Computed values

* KMgBN2 (I-4m2, no. 119): DFT (LDA) calculated Eg^dir 1.372 eV
* VMoNbS6 (Cm), +1% biaxial strain in the (001) plane: r2SCAN+D3(BJ) (remark: without LO-TO splitting) highest-frequency Γ mode without LO–TO splitting 417 cm^-1
* GaAl3PSb3 (Cm, no. 8): DFT-PBEsol volume 27 Å³/atom
* ZrNbTi2Si4 (Pm, no. 6): optPBE-vdW volume 16 Å³/atom
* Cd3Zn2Se2Te3 (R3m), -0.75% biaxial strain in the (0001) plane: hybrid DFT (HSE06) calculated Eg^dir 1.184 eV, energy relative to the unstrained structure 0.939 meV/atom, average of the two in-plane principal stresses (tension taken as positive) -0.670 GPa
* HfTa2N (P4/nmm, no. 129): PET-OMat-S (machine-learned potential) polycrystalline shear modulus in the Voigt-Reuss-Hill approximation 82.96 GPa, Young's modulus E in the Hill approximation 219.2 GPa, elastic stiffness constant C11 286.3 GPa, elastic stiffness constant C12 148.1 GPa, elastic stiffness constant C13 164.0 GPa, elastic stiffness constant C33 322.2 GPa
* fluorite-type BaBr2 (Fm-3m, no. 225): HSE06+D3 volume 38 Å³/atom; vs measured: BaBr2 (Pnma): volume = 33.90 Å³/atom (diffraction)
* V4Si3Ge (R3, no. 146): hybrid DFT (HSE06) softest optical mode frequency at q = 0 (negative if unstable) 139.8 cm^-1
* CaYSeS (R3m, no. 160): MACE-MPA-0 (machine-learned potential) E_f -2.0 eV per atom
* Au3AsSe4 (P-43m, no. 215): DFT-PBEsol mean density of states in a window of roughly ±0.2 eV centred on EF 0.551 states/eV per atom, polycrystalline shear modulus in the Voigt-Reuss-Hill approximation 9.22 GPa, Young's modulus E in the Hill approximation 26.51 GPa, elastic stiffness constant C11 76.45 GPa, elastic stiffness constant C12 67.61 GPa, elastic stiffness constant C44 15.02 GPa
* Ti3Mo3Ge2Si (P-62m), +2% uniaxial strain along [0001], other dimensions held: LAK mean density of states in a window of roughly ±0.2 eV centred on EF 0.811 states/eV per atom, energy relative to the unstrained structure 4.397 meV/atom, uniaxial stress (tension positive) 4.680 GPa
* CsKIn2Cl6 (R3): hybrid DFT (HSE06) calculated energy band gap 2.8 eV
* MgPtPd2 (P4/mmm, no. 123): rVV10 mean density of states in a window of roughly ±0.2 eV centred on EF 1.048 states/eV per atom, average Fermi velocity 3.525 10⁵ m/s
* Pd3Zn (Pm-3m, no. 221), ε_biax = -1.5% in the (001) plane: HSE12 volume 15 Å³/atom
* BNbO4 (F-43m, no. 216): HSEsol calculated Eg^dir 6.295 eV
* ZrTiGe2Sb2 (P4mm, no. 99): optB86b-vdW mean density of states in a window of roughly ±0.2 eV centred on EF 0.412 states/eV per atom